Computed values

Task: estimate the DFT (PBEsol) result for InGaPSb (Pm) (-2.25% [100] uniaxial strain).
Answer: volume 27 Å³/atom

Q: What does DFT (r2SCAN) give for LaPb₂TaO₆ (C2/m)?
A: The electron band mass is 0.38 m_0.

Q: What does DFT (PBEsol) give for BaK₂S₂ (P3̄m1) (+0.5% [112̄0] uniaxial strain)?
A: The elastic strain energy is 0.057 meV atom⁻¹ and the applied uniaxial stress (σ > 0 for tension) is 0.173 GPa.

Task: estimate the r2SCAN+rVV10 result for VNbCB (R3m).
Answer: computed band gap 0.0 eV

Task: estimate the CHGNet 0.3.0 (machine-learned potential) result for Cr₂Te₃ (P3̄1c) (+2% equibiaxial strain in (0001)).
Answer: volume 26 Å³/atom
As measured, unstrained Cr2Te3 (P-31c) has a volume of 24.27 Å³/atom (diffraction).

Q: What does DFT (PBEsol) give for Na2FBr (P4/mmm)?
A: The formation energy from the elements is -2.0 eV/atom.

Task: estimate the DFT (r2SCAN) result for HfTi₂VO₈ (Pm) (+1.6% [100] uniaxial strain).
Answer: maximum first-shell O–neighbour separation r_max 2.112 angstrom and mean ε_trans -0.555 %

Task: estimate the revTPSS result for VZr₂NbSi₄ (Pmmm).
Answer: DOS near E_F (about ±0.2 eV) 0.514 states/eV per atom

Q: What does DFT (PBE) give for HfZr3O8 (Pmm2) (+2% biaxial strain in the (010) plane)?
A: The volume is 12 Å³/atom.

Task: estimate the AM05 result for ScInN₂ (R3̄m) (+0.75% equibiaxial strain in (0001)).
Answer: computed minimum direct band gap 2.324 eV

Q: What does PET-OMat-S (machine-learned potential) give for InGa2Sb2As (Imm2)?
A: The Debye characteristic temperature from elastic data is 237.1 K.

Task: estimate the PET-OMat-S (machine-learned potential) result for Si₃Ge₂Sn (P3m1) (remark: without LO-TO splitting).
Answer: highest optical phonon frequency at Γ 433 cm^-1